PBEsol run on orthorhombic Ge2NbSi2Ti3 in #25, +0.8% isotropic strain within the (001) plane finished: volume = 16 Å³/atom
rigid-ion Morse (force field) run on rhombohedral magnesium oxide in #166 finished: volume = 10 Å³/atom; vs measured: MgO (Fm-3m): volume 9.34 Å³/atom (300 K, diffraction)
rev-vdW-DF2 run on hexagonal AsMn2P2 in #194, +2.25% isotropic strain within the (11-20) plane finished: volume = 13 Å³/atom
PBEsol run on rhombohedral Ag4NaSn2 in #166 finished: volume = 21 Å³/atom